DFT results

| compound | symmetry | case | method | remark | result | observed |
|---|---|---|---|---|---|---|
| intermetallic Zr6Pd2Au | I4/mmm | - | DFT-r2SCAN | - | density 8.66 g/cm³; energy above competing phases 2 meV/atom; cohesive energy 5.56 eV/atom; states at Fermi level 0.56 per eV per atom | - |
| intermetallic LaNi2Ga | Pmma | - | DFT-r2SCAN | - | density 7.65 g/cm³; energy above competing phases 5 meV/atom; cohesive energy 4.53 eV/atom; states at Fermi level 0.50 per eV per atom | - |
| titanium vanadium oxide Ti3VO6 | R3 | - | DFT-r2SCAN | - | density 4.68 g/cm³; cohesive energy 6.65 eV/atom; states at Fermi level 0.185 per eV per atom | - |
| Co2FeSi | F-43m | - | DFT-r2SCAN | - | largest atomic moment 2.22 μB; magnetisation 1.43 T; size of the spin polarisation at Fermi level 44 %; lead of parallel spins over the best other order 109 meV per magnetic atom | Co2FeSi (Fm-3m): saturation magnetisation = 1.546 T (bulk); Co2FeSi (L2_1 full Heusler, Fm-3m): ordered moment = 2.6 μB (for Fe, 300 K, XMCD at L2) |
| Ti9O2N4 | P-3c1 | (11-20) surface | DFT-r2SCAN | - | surface energy 2.60 J/m2 | - |
| Fe3Mn3Si2P | P-62m | double counting: fixed, kelvin: 600 | r2SCAN+DMFT at 600 K with a fixed double counting, paramagnetic | - | paramagnet's gap by DMFT 0.0 eV; paramagnet's largest lasting local moment along one axis by DMFT 2.46 μB; largest instantaneous local moment along one axis by DMFT 2.88 μB | - |
| SrBiSbO6 | P312 | - | DFT-r2SCAN | - | volume 15.3 Å³/atom | - |
| BaAgO2 | Pnma | - | DFT-r2SCAN | - | overpotential of oxygen evolution 0.82 V; free energy of the step from OH to O 2.05 eV; free energy of adsorbed OH 0.63 eV; distance from 1.6 eV of the free energy of the step from OH to O 0.45 eV | - |
| intermetallic TiNiCu2 | Pmmn | - | DFT-r2SCAN | - | net magnetic moment 0.00 μB/atom | - |
| Cu2SiTe3 | Cc | - | DFT-r2SCAN | - | density 5.73 g/cm³; energy above competing phases 23 meV/atom; cohesive energy 3.32 eV/atom | Cu2SiTe3 (phase not stated): density = 5.69 g/cm³ (X-ray density from lattice parameters) |
| beta-AgI | P63mc | - | G0W0 from r2SCAN (with r2SCAN's spin-orbit coupling added) | - | computed least direct gap by G0W0 with spin-orbit coupling 2.65 eV; computed excess of the least direct gap over the band gap by G0W0 with spin-orbit coupling 0.00 eV | - |
| Zr6In4C3H2 | P3m1 | - | DFT-r2SCAN | - | density 6.91 g/cm³; energy above competing phases 45 meV/atom; cohesive energy 5.46 eV/atom; states at Fermi level 0.40 per eV per atom | - |
| Mo2GaB2 | Pmmn | - | r2SCAN, quasi-harmonic to first order | - | mean linear thermal expansion at 300 K by r2SCAN 7.3 10⁻⁶/K; mean linear thermal expansion from 300 to 1000 K by r2SCAN 8.4 10⁻⁶/K; mean Grüneisen parameter at 300 K by r2SCAN 1.84; thermal pressure coefficient at 300 K by r2SCAN 5.39 MPa/K; thermal expansion along a at 300 K by r2SCAN 3.1 10⁻⁶/K; thermal expansion along b at 300 K by r2SCAN 8.0 10⁻⁶/K | - |
| CrSc22GdTe12Se24 | Pm | (011) surface | r2SCAN+rVV10 | may be polar | surface energy 0.64 J/m2 | - |
| La3ThRu6Os2 | R-3m | species: O2 | DFT-r2SCAN | - | energy given off on taking up O2 11.64 eV per molecule; mass that the first step takes up as O2 2.9 % | - |
| half-Heusler BiNiZr | - | - | DFT-r2SCAN | - | bulk modulus 115 GPa | - |
| Ca2Zr3O8 | C2/m | - | DFT-HSE06 | - | net magnetic moment 0.00 μB/atom | - |
| barium calcium palladium silicide BaCaPd4Si4 | C2 | - | DFT-r2SCAN | - | formation energy -0.71 eV/atom | - |
| Cu3SbTe | P4/nmm | - | DFT-r2SCAN | - | net magnetic moment 0.00 μB/atom | - |
| Au2Ti4SiC2 | P63/mmc | (0001) surface | RPBE | - | adsorption energy of O by RPBE 2.57 eV | - |
| gallium zirconium telluride GaZrTe3 | R-3 | - | the study of doping limits (r2SCAN+rVV10, against HSE06's band edges) | - | p-type doping limit above the valence-band top -0.11 eV; n-type doping limit below the conduction-band bottom -0.06 eV | - |
| C15 HfW2 | Fd-3m | - | DFT-r2SCAN | - | volume 18.2 Å³/atom | volume = 18.08 Å³/atom (diffraction) |
| zinc titanium oxide Zn2TiO4 | P4122 | - | DFT-HSE06 | - | computed least direct gap 4.16 eV | Zn2TiO4 (cubic inverse spinel, Fd-3m): optical gap = 3.44 eV (direct Tauc plot, phase assigned within multiphase powder, diffuse reflectance Tauc plot) |
| Hf3NbSi4As4 | Pmma | (001) surface | the study of adsorption in HSE06+D4 (starting from r2SCAN's structures) | - | adsorption energy of H by HSE06+D4 -0.53 eV; adsorption energy of OH by HSE06+D4 0.08 eV; adsorption energy of H less that of OH by HSE06+D4 -0.61 eV | - |
| Al2Sc2La2SrSiO12 | I41/acd | - | r2SCAN+U, at the ground state's structure | - | estimated depth of Ce³⁺'s 5d level below the conduction band 0.29 eV | - |
| BiGa32As8P23 | P-42m | - | r2SCANh | - | volume 21.0 Å³/atom | - |
| LaTh | P4/mmm | (101) surface | DFT-r2SCAN | on (101), next to La and Th | energy of CH4's fragments side by side in r2SCAN -0.69 eV | - |
| GeSi2N4 | R-3 | - | DFT-r2SCAN | - | bulk modulus 236 GPa | - |
| Ru5W2SiB2 | P4/mbm | - | DFT-r2SCAN | - | net magnetic moment 0.00 μB/atom | - |
| HfBaGe3O9 | P321 | - | DFT-r2SCAN | - | formation energy -2.26 eV/atom | - |
| half-Heusler SnInLi | F-43m | - | DFT-r2SCAN | - | density 5.25 g/cm³; energy above competing phases -43 meV/atom; cohesive energy 2.70 eV/atom; states at Fermi level 0.02 per eV per atom | - |
| Zn5In4Ga4S17 | I-4 | - | r2SCAN+rVV10 | - | density 4.07 g/cm³; energy above competing phases 44 meV/atom; cohesive energy 3.61 eV/atom | - |